First-principles data

Q: What does PBE give for Cu2 F6 Sn1 (space group P-31m)?
A: The heat of formation is -1.75 eV/atom.

Task: estimate the PET-OMat-S (machine-learned potential) result for Hf2CrMoN4 (space group P4mm) (remark: not the ground state; without LO-TO splitting).
Answer: top zone-centre optical mode 588 cm^-1

Q: What does PBE give for cubic BaTiO3 (+1.5% (110) biaxial strain)?
A: The calculated E_gap is 1.61 eV.
As measured, unstrained BaTiO3 (Pm-3m) has a band gap of 3.41 eV (thermal gap from high-temperature equilibrium conductivity (above 600 C), conductivity minimum vs PO2).

Task: estimate the PBEsol result for δ-TiCu (space group P4/mmm).
Answer: density of states N(E) averaged over approximately E_F ± 0.2 eV 1.233 states/eV per atom and avg. Fermi velocity v_F 3.848 10⁵ m/s

Task: estimate the HSEsol result for As6 B1 Ga5 (space group P3m1) (+3% (10-10) biaxial strain) (remark: doubtful: the gap is so narrow that the bands may be crossed or inverted).
Answer: calculated minimum direct band gap 0.134 eV

Q: What does LDA give for Ag1 In1 O2 (space group P3m1)?
A: The heat of formation is -0.86 eV/atom.

Task: estimate the HSE06@PBE result for HfZrSi2O8 (space group I-4m2).
Answer: calculated E_gap 6.98 eV

Q: What does PBE give for cotunnite HfO2 (space group Pnma) (-1% biaxial strain in the (010) plane) (remark: without LO-TO splitting)?
A: The top zone-centre optical mode is 691 cm^-1.
Experimentally, unstrained HfO2 (P21/c) has a highest zone-centre phonon of 773 cm⁻¹ (Raman scattering).